When tin cobalt zinc sulfide (Sn2CoZnS4) [P4/mmm] is calculated with PET-OMat-S (machine-learned potential), the E_form is -0.16 eV atom⁻¹.
We ran rev-vdW-DF2 on W3TaSe6Te2 [P-6m2] and found that its E_form is -0.47 eV atom⁻¹.
We ran PBEsol on indium gallium nitride (InGaN2) [Pna21] and found that its E_form is -0.31 eV atom⁻¹.
We ran PBE on Co3PtSiGe [Pm] and found that its E_form is -0.28 eV atom⁻¹.
When SnTe (Fm-3m) is measured, the formation enthalpy is -60.6 kJ/mol (give or take 0.043, at 298 K, by mass spectrometry of the vapour). When tin telluride [P63/mmc] is calculated with optB88-vdW, the E_form is -0.25 eV atom⁻¹.
We ran PET-OMat-S (machine-learned potential) on Al4PAs3 [P3m1] and found that its E_form is -0.51 eV atom⁻¹.
We ran LDA on GeSc4Te7 [P-3m1] (remark: doubtful: it includes the strain energy of another functional's geometry) and found that its E_form is -0.98 eV atom⁻¹.
We ran PET-OMat-S (machine-learned potential) on MoTiN2 [R-3m] and found that its E_form is -0.98 eV atom⁻¹.
We ran rVV10 on TiSnTe4 [P3m1] and found that its E_form is -0.32 eV atom⁻¹.
We ran PBEsol on the Ru-Ir-Co compound Ru3Ir2Co [C2/m] and found that its E_form is 0.05 eV atom⁻¹.
When HgPbBi2 [P3m1] is calculated with PBEsol, the E_form is 0.21 eV atom⁻¹.
We ran PET-OMat-S (machine-learned potential) on the Li-Zn compound Li2Zn [P6/mmm] and found that its E_form is -0.14 eV atom⁻¹.